First-principles data

Co2Pd2Cu (space group I4mm, No. 107) | r2SCAN | density of states within about 0.2 eV of the Fermi level 0.698 states/eV per atom | spin polarisation near the Fermi level -53.47 % | largest spin moment on one atom 2.094 μB | orbital moment of the most magnetic element 0.097 μB
Nb2SiC (space group P6_3/mmc, No. 194), +2% biaxial (0001) strain at constant perpendicular cell length | OFR2 | density of states within about 0.2 eV of the Fermi level 0.349 states/eV per atom | energy relative to the unstrained cell 14.09 meV/atom | mean in-plane stress, positive in tension 8.189 GPa
BaMgPb (space group P4/nmm) | rVV10 | density of states within about 0.2 eV of the Fermi level 0.287 states/eV per atom
MnAu3Ga (space group P2_1/m, No. 11), AFM, alternating (010) planes | TASK | density of states within about 0.2 eV of the Fermi level 0.249 states/eV per atom | largest spin moment on one atom 4.327 μB
CsCl-type neptunium monoarsenide (space group Pm-3m, No. 221) | PBEsol+SOC | density of states within about 0.2 eV of the Fermi level 2.215 states/eV per atom | largest spin moment on one atom 3.420 μB | largest orbital moment on one atom, in size 2.556 μB [observed: NpAs (NaCl type, Fm-3m): ordered moment = 2.5 μB (for Np)]
Ti2Al5 (space group R-3m, No. 166) | PBEsol | density of states within about 0.2 eV of the Fermi level 0.623 states/eV per atom
WC-type NbN (space group P-6m2), +1.5% shear strain between [11-20] and [1-100] | MVS | density of states within about 0.2 eV of the Fermi level 0.063 states/eV per atom
BaIn6Al2 (space group P4/mmm, No. 123) | optPBE-vdW (remark: doubtful) | density of states within about 0.2 eV of the Fermi level 0.500 states/eV per atom
NiSe2 (nickel diselenide) (space group C2/m, No. 12), +1.2% biaxial strain parallel to (001) | BLYP | density of states within about 0.2 eV of the Fermi level 0.554 states/eV per atom
CeCo3B2 (space group P6/mmm), +3% biaxial strain in the (0001) plane | LAK | density of states within about 0.2 eV of the Fermi level 0.626 states/eV per atom
SrCaMg2Zn2Ge4 (space group C222, No. 21) | MS-B86bl (remark: doubtful) | density of states within about 0.2 eV of the Fermi level 0.307 states/eV per atom
Nb2WCo4Ag (space group Pmmm, No. 47) | PBEsol | density of states within about 0.2 eV of the Fermi level 0.910 states/eV per atom
LuPo (lutetium polonide) (space group P6_3/mmc, No. 194) | HSE06 | density of states within about 0.2 eV of the Fermi level 0.538 states/eV per atom | shear modulus (Hill average) 26.27 GPa | Young's modulus (Hill average) 67.88 GPa | elastic constant C11 86.98 GPa | elastic constant C12 37.50 GPa | elastic constant C13 38.02 GPa
PbSi7C2 (space group Cm, No. 8) | r2SCAN | density of states within about 0.2 eV of the Fermi level 0.044 states/eV per atom
NbMoTi6 (space group P4/mmm, No. 123) | PBEsol | density of states within about 0.2 eV of the Fermi level 1.535 states/eV per atom
Pb3HgSe4 (space group P4/mmm, No. 123) | r2SCAN | density of states within about 0.2 eV of the Fermi level 0.108 states/eV per atom
Ni3Cd (space group I4/mmm, No. 139), constrained to the Ni3Zn lattice | r2SCAN | density of states within about 0.2 eV of the Fermi level 0.727 states/eV per atom | spin polarisation near the Fermi level -55.18 % | largest spin moment on one atom 0.414 μB
CdAl2B6 (space group P6/mmm) | SG4 | density of states within about 0.2 eV of the Fermi level 0.103 states/eV per atom
CoNi2Zn (space group P4mm, No. 99) | r2SCAN | density of states within about 0.2 eV of the Fermi level 0.697 states/eV per atom | mean Fermi velocity 3.283 10⁵ m/s | spin polarisation near the Fermi level -53.10 % | largest spin moment on one atom 1.827 μB
Sr3Zn4Si2 (space group C2/m, No. 12), +1.5% biaxial strain parallel to (001) | r2SCAN | density of states within about 0.2 eV of the Fermi level 0.435 states/eV per atom | energy relative to the unstrained cell 3.153 meV/atom | mean in-plane stress, positive in tension 1.543 GPa
Ca2FeMoO6 (space group P4/mmm, No. 123) | TASK | density of states within about 0.2 eV of the Fermi level 0.271 states/eV per atom | spin polarisation near the Fermi level 14.09 % | largest spin moment on one atom 4.167 μB [observed: Ca2FeMoO6 (P21/c): ordered moment = 4 μB (for Fe, neutron diffraction)]
rock-salt cobaltous oxide (space group Fm-3m, No. 225) | SOGGA (remark: not the ground state) | density of states within about 0.2 eV of the Fermi level 1.968 states/eV per atom | mean Fermi velocity 1.344 10⁵ m/s | spin polarisation near the Fermi level -69.79 % | largest spin moment on one atom 2.385 μB [observed: ordered moment = 3.8 μB (for Co, bulk)]
CoVAl (space group I4mm) | revTPSS | density of states within about 0.2 eV of the Fermi level 0.956 states/eV per atom | mean Fermi velocity 2.020 10⁵ m/s
TaCo4Al5 (space group P4/mmm), +0.5% biaxial strain in the (001) plane | r2SCAN | density of states within about 0.2 eV of the Fermi level 0.418 states/eV per atom | energy relative to the unstrained cell 0.694 meV/atom | mean in-plane stress, positive in tension 1.718 GPa
Ti3MoCN (space group Amm2) | r2SCAN | density of states within about 0.2 eV of the Fermi level 0.489 states/eV per atom
orthorhombic nickel monosilicide (space group Pnma, No. 62), +3.6% shear deformation between [001] and [100] | WC | density of states within about 0.2 eV of the Fermi level 0.278 states/eV per atom
Ni3Ag2CuSn2 (space group Pm, No. 6) | WC | density of states within about 0.2 eV of the Fermi level 0.544 states/eV per atom
Hf2ZrCo (space group Cmc2_1, No. 36), uniaxially strained by -2.4% along [100] | r2SCAN | density of states within about 0.2 eV of the Fermi level 1.101 states/eV per atom | energy relative to the unstrained cell 3.435 meV/atom | uniaxial stress, positive in tension -2.793 GPa
CoNi (space group P4/nmm, No. 129) | PBEsol+SOC | density of states within about 0.2 eV of the Fermi level 1.195 states/eV per atom | largest spin moment on one atom 1.638 μB | largest orbital moment on one atom, in size 0.073 μB [observed: CoNi (alloy, Fm-3m): ordered moment = 1.8 μB (for Co, neutron diffuse scattering)]
Zr2YSe4 (space group P2/m, No. 10) | BLYP | density of states within about 0.2 eV of the Fermi level 0.568 states/eV per atom
Ba2IrPtIn4 (space group Amm2) | PBEsol (remark: doubtful) | density of states within about 0.2 eV of the Fermi level 0.387 states/eV per atom
Hf2VB6 (space group P6/mmm, No. 191) | PBEsol | density of states within about 0.2 eV of the Fermi level 0.341 states/eV per atom | shear modulus (Hill average) 229.8 GPa | Young's modulus (Hill average) 536.3 GPa | elastic constant C11 611.2 GPa | elastic constant C12 84.47 GPa | elastic constant C13 152.1 GPa